First-principles data

CrPt₆In (space group P4/mmm), Sn_In center, site fraction 1/4; r2SCAN meta-GGA; substitutional energy 0.26 eV
Sc₆InGa (space group P4/mmm); r2SCAN meta-GGA; cell parameter a 4.457 Å; lattice constant c 8.885 Å
ScCo₄Sb₂ (100) (space group P4₂/mnm), 3.6 Å thick film; GGA-PBEsol; net spin moment 0.89 μB/atom
hexagonal TbH3O3 (space group P63/m); HSE06 hybrid DFT; net spin moment 0.86 μB/atom; vs lab value: net moment = 1.29 μB/atom (along c, by magnetisation measurements, on a single crystal)